Compound & Space group & Case & Functional & Magnetic moment per atom [Bohr magnetons per atom] & lab value \\
\hline
Cd2MnI5Cl & Cm, no. 8 & +3% uniaxial strain along [100] & DFT-HSE06 & 0.56 & - \\
GdCuMnGe2 & I-4m2, no. 119 & -1.2% biaxial strain in the (100) plane & MVS & 2.17 & - \\
MoAu5 & P2/m, no. 10 & - & DFT-PBEsol & 0.26 & - \\
B2 CoFe & Pm-3m & +1.2% biaxial strain in the (110) plane & DFT-r2SCAN & 2.42 & unstrained Fe0.5Co0.5 (Pm-3m): saturation moment per atom 2.42 μB (magnetization) \\